According to HSE06, CdSc2SnO6 [R3] (-1% uniaxial strain along [0001]) has a calculated smallest valence-to-conduction band gap at the same k-point of 4.308 eV and a 50th-percentile optical transition energy of 9.473 eV.
At the HSE06 level, Sr3V2O8 [C2/m] shows a calculated smallest valence-to-conduction band gap at the same k-point of 5.553 eV. Measurements on Sr3V2O8 (R-3m) find a band gap of 3.45 eV (powder, 295 K, UV-visible diffuse reflectance).
According to r2SCAN, ordered In0.25Ga0.75S [R3m] has a calculated smallest valence-to-conduction band gap at the same k-point of 1.760 eV.
According to SCAN+rVV10, BaMgAsH [P4/nmm] has a calculated smallest valence-to-conduction band gap at the same k-point of 1.826 eV.
At the PBE0 level, Cs3RbOI2 [Immm] shows a calculated smallest valence-to-conduction band gap at the same k-point of 2.687 eV.
According to r2SCAN, InGa3Al3As7 [R3m] (with the lattice vectors of InGa3Al3P7) has a calculated smallest valence-to-conduction band gap at the same k-point of 1.352 eV.
According to rVV10, C6Cl4S4 [P2_1/c] (ε_[001] = -1.2%, uniaxial) has a calculated smallest valence-to-conduction band gap at the same k-point of 1.005 eV.
According to r2SCAN, Rb4NaAgLi2Te4 [I-42m] has a calculated smallest valence-to-conduction band gap at the same k-point of 2.253 eV.
At the MGGAC level, ScBiIn2O6 [P-6m2] (on the lattice of YBiIn2O6) shows a calculated smallest valence-to-conduction band gap at the same k-point of 2.565 eV.
At the SCAN+rVV10 level, Ti2PtNiSi2 [R3m] shows a calculated smallest valence-to-conduction band gap at the same k-point of 1.431 eV.
At the r2SCAN level, Rb4KNaSb2 [P-6m2] shows a calculated smallest valence-to-conduction band gap at the same k-point of 0.624 eV.
According to SCAN, KGaBr6 [P1] (with the lattice vectors of RbGaBr6) has a calculated smallest valence-to-conduction band gap at the same k-point of 2.569 eV.
At the HISS level, LiSc2BiO6 [R3] (-1.5% (0001) biaxial strain) shows a calculated smallest valence-to-conduction band gap at the same k-point of 4.897 eV and a harmonic average of the effective mass of holes over crystal directions of 1.796 m₀.
At the HSE06 level, RbCdCl2Br [P4/mmm] (ε_[001] = +2%, uniaxial) shows a calculated smallest valence-to-conduction band gap at the same k-point of 3.190 eV, a harmonic average of the effective mass of holes over crystal directions of 0.580 m₀, a ΔE vs. the undeformed cell of 1.420 meV/atom and a stress along the uniaxial loading direction (positive for tension) of 0.797 GPa.
At the r2SCAN level, TaNb3O8F4 [Pmm2] shows a calculated smallest valence-to-conduction band gap at the same k-point of 2.388 eV.
According to optPBE-vdW, BaSrBi4O12 [C2/m] (+1.6% biaxial strain in the (001) plane, other dimensions held) has a calculated smallest valence-to-conduction band gap at the same k-point of 1.383 eV.